ordered Sc0.5Al0.5N (P4/mmm), (110)-oriented surface, slab thickness = 8.7 Å / r2SCAN / theoretical smallest direct gap 1.852 eV
BaSr3Cu2O6 (barium strontium copper oxide) (C2), Li-on-Cu substitution (LiCu) (site 1 of 2), x_Li = 25% / PBEsol / lattice constant a 5.321 Å / lattice constant b 12.70 Å / lattice constant c 5.307 Å / mean distance from the doped site to its 4 nearest neighbours 2.066 Å / change in volume per atom -0.157 %
Cs2Pb2ICl3Br2 (Fmmm) / SevenNet-0 (machine-learned potential) / volume 42.0 Å³/atom
Ta2Mo (Fmmm), (001) surface, 20.4 Å film / PBE / density of states within about 0.2 eV of the Fermi level 0.965 states/eV per atom
ordered Ge0.625Si0.375 (P3m1), P-on-Si substitution (PSi) (site 1 of 6), 1/18 substitution / PBEsol (remark: doubtful) / net spin moment of the cell 0.299 μB / largest spin moment on one atom 0.018 μB
Pt (platinum), (001)-oriented surface, slab thickness = 15.9 Å / r2SCAN (remark: doubtful: it includes the strain energy of another functional's geometry) / surface energy 2.09 J/m2 [expt.: Pt (Fm-3m): mean surface energy 2.28 J/m² (solid at melting point)]
MnPtSeS3, 2D form / PBE (remark: doubtful) / electron affinity 5.51 eV
LaLuO3 (lanthanum lutetium oxide) (P3m1), (11-20)-oriented surface, slab thickness = 3.8 Å / PBEsol / theoretical band gap 3.02 eV [expt.: LaLuO3 (Pnma): optical gap 5.6 eV (at an unstated temperature, on a single crystal)]
LiCuO (lithium copper oxide) (C2/m), neutral Cu vacancy defect (VCu) (5-fold site), supercell size: 24 atoms / PBE+U+D3(BJ) / theoretical widest gap near the Fermi level 1.276 eV / theoretical gap between filled and empty levels 0.000 eV
c-boron nitride, (110)-oriented surface, slab thickness = 3.8 Å / MACE-MPA-0 (machine-learned potential) / surface energy 2.44 J/m2
ZnCdAl4O8 (zinc cadmium aluminum oxide) (F-43m), neutral H interstitial (H_i), 28-atom supercell, elemental reference states / LDA (remark: doubtful: it includes the strain energy of another functional's geometry) / formation energy 2.24 eV
GeSi2N4 (Cc), neutral Li interstitial (Li_i), 28-atom supercell, elemental reference states / SevenNet-l3i5 (machine-learned potential) / formation energy 2.03 eV
PdSeS (Pca21), (100)-oriented surface, slab thickness = 5.7 Å / PET-MAD-S 1.6 (machine-learned potential) / surface energy 0.79 J/m2
monoclinic ZrO2 (P21/c), (010) surface, 7.8 Å film / PBE / electron affinity 1.62 eV [expt.: ZrO2 (phase not stated): electron affinity 2.5 eV]
AgCuAl intermetallic (I4mm) / MACE-MPA-0 (machine-learned potential) / formation energy -0.10 eV/atom
SrPdCdGa2 intermetallic (P4/nmm), (110)-oriented surface, slab thickness = 4.4 Å / PBEsol / mean distance to the nearest neighbour 2.667 Å / distance between the film's outermost nuclei 3.147 Å / shortest distance between two atoms 2.486 Å